First-principles data

Calculations on hcp Co (-1% [1-100] uniaxial strain) with mBEEF (remark: doubtful: this method may have relaxed the cell to another structure than the given one) yield an atomic volume of 11.5 Å³ per atom. Experimentally, unstrained Co (P63/mmc) has a volume of 11.07 Å³/atom (diffraction).
Calculations on AuInI4 in I-4 with SCAN+rVV10 yield an atomic volume of 38.8 Å³ per atom.